HSE06+D3 gives In6TeSe2S3 (P3m1, trigonal) (-3% axial strain in the [11-20] direction) a mean strain normal to the load axis of 0.733 %.
DFT-PBEsol gives In4GaSb5 (I-4) (remark: without LO-TO splitting) a highest-frequency Γ mode without LO–TO splitting of 200 cm^-1.
DFT-PBEsol gives LTO NiLa2O4 (pressure: 10 GPa) a cell volume per atom of 12.2 Å³ per atom. As measured, NiLa2O4 (Cmce) at ambient pressure has a volume of 13.39 Å³/atom (diffraction).
PET-OMat-S (machine-learned potential) gives W2TaC2 (P63/mmc, hexagonal) a wavenumber of the lowest-lying optical phonon at the Brillouin zone centre (negative if imaginary) of -60.84 cm^-1.
r2SCAN+D3(BJ) predicts that GaIn3As4 (I4/mmm, tetragonal) (pressure: 2 GPa) has an electronic density of states near the Fermi level (within about 0.2 eV) of 0.520 states/eV per atom.
rVV10 gives As2SeSBr2 (Pm, monoclinic) a cell volume per atom of 26.6 Å³ per atom.
EAM (force field) predicts that Ni2PdPt2Co3 (Pmmm, orthorhombic) (+2.4% [001] uniaxial strain, lateral dimensions fixed) has a strain energy per atom of 5.212 meV atom⁻¹ and a σ (uniaxial, tension positive) of 5.560 GPa.
PBEsol+SOC gives In5Ni2Zr (I4/mmm, tetragonal) an electronic density of states near the Fermi level (within about 0.2 eV) of 0.368 states/eV per atom.
DFT-PBEsol predicts that SrSbO3 (C2/m) has a static dielectric constant κ of 36.4.
Stillinger-Weber (force field) gives Cd2SeTe (P3m1) a cell volume per atom of 30.7 Å³ per atom.
DFT-r2SCAN gives Hf4TiMo (Amm2) an electronic density of states near the Fermi level (within about 0.2 eV) of 1.050 states/eV per atom.
DFT-r2SCAN predicts that InTlCs2Cl6 (P4/mmm, tetragonal) has an electronic density of states near the Fermi level (within about 0.2 eV) of 0.140 states/eV per atom.
DFT (LDA) predicts that MnLiTl2H6 (P-3m1, trigonal) (lattice parameters set to Cs2LiMnH6 values) has an electronic density of states near the Fermi level (within about 0.2 eV) of 0.384 states/eV per atom, a spin polarization P close to the Fermi level of -88.16 %, a maximum local spin moment of 1.771 μB and an orbital moment of the most magnetic element of 0.011 μB.
DFT-PBEsol predicts that GaLiCl4 (I-4, tetragonal) has a calculated E_gap of 4.49 eV.
DD-r2SCANH gives C5H13Cl3N2Mn (P21, monoclinic) a calculated E_gap of 7.94 eV.
RPA@r2SCAN gives Mo2Ni2Si3Ge (P4mm, tetragonal) a formation enthalpy of -0.06 eV/atom.
DFT-r2SCAN gives Ga2Co2Yb (I4/mmm, tetragonal) (biaxial ε_∥ = -3%, (001) plane) (remark: doubtful) an a-axis lattice constant of 3.897 angstrom, a lattice constant c of 10.21 angstrom, a density of 9.221 g cm⁻³ and a strain perpendicular to the (001) plane of 3.857 %.
DFT-HSE06 gives GeSeTe (I212121) a calculated direct gap E_g,dir of 1.715 eV.
DFT-r2SCAN gives AlAuS2 (P42/m, tetragonal) a cell volume per atom of 26.7 Å³ per atom.
HSE06+D3(BJ) predicts that C16H22O8 (P-1) (remark: doubtful: the cell isn't fully relaxed) has a cell volume per atom of 9.3 Å³ per atom. Measurements on C16H22O8 (P-1) find a volume of 9.77 Å³/atom (293 K, diffraction).
DFT-PBEsol predicts that Pd2Pt2Fe7Mn3 (P4mm, tetragonal) (remark: not the ground state; doubtful: the cells may be in different spin or electronic states, so their differences needn't come from the stated change) has an a-axis lattice constant of 2.650 angstrom, a lattice constant c of 25.12 angstrom, a density of 10.90 g cm⁻³ and a ⟨d_NN⟩ of 2.566 angstrom.
HSE06+BSE gives C7H6FN3O4S2 (P1, triclinic) a binding energy E_b of the lowest-energy direct exciton of 1.644 eV, an energy of the lowest optically active exciton of 3.042 eV and a refractive index n at 589 nm with electron-hole interaction of 1.899.
DFT-r2SCAN gives Ta3W2C5 (R-3m, rhombohedral) (lattice parameters set to W2Zr3C5 values) an electronic density of states near the Fermi level (within about 0.2 eV) of 0.424 states/eV per atom.
TASK predicts that Mo2Y2O7 (Fd-3m, cubic) has a calculated E_gap of 0.00 eV.
DFT-PBEsol gives AgSr2O2I (R-3m, rhombohedral) an effective mass of electrons of 0.54 m0.
vdW-DF2 predicts that Ca2PtAu (Amm2) (+2.4% uniaxial strain along [100]) (remark: doubtful) has a strain energy per atom of 1.838 meV atom⁻¹.
HSE12s gives WV2Ti (Immm, orthorhombic) (ε_biax = -3% in the (100) plane, all other strains zero) an electronic density of states near the Fermi level (within about 0.2 eV) of 1.058 states/eV per atom, a ⟨v_F⟩ of 3.733 10⁵ m/s, a strain energy per atom of 38.04 meV atom⁻¹ and an average in-plane stress (tensile positive) of -14.56 GPa.
DFT-r2SCAN gives CsScSe2 (R-3m, rhombohedral) an effective mass of electrons of 0.57 m0.
LDA (VWN) gives FeCsO2 (Fd-3m, cubic) (remark: not the ground state) an electronic density of states near the Fermi level (within about 0.2 eV) of 0.921 states/eV per atom, a spin polarization P close to the Fermi level of -4.35 % and a maximum local spin moment of 2.956 μB. As measured, FeCsO2 (Pbca) has an ordered moment of 3.9 μB (for Fe, neutron powder diffraction).
DFT-PBEsol predicts that Pt5Cu3 (Cmmm) has a θ_D^el of 289.9 K.
DFT-HSE06 gives AlCdAgTe3 (Cm, monoclinic) a cell volume per atom of 32.3 Å³ per atom.
HISS predicts that PuAl2 (P6/mmm) (remark: not the ground state) has a calculated E_gap of 0.00 eV. In experiments on PuAl2 (MgCu2 type, Fd-3m), the band gap is 0 eV (metallic, no gap).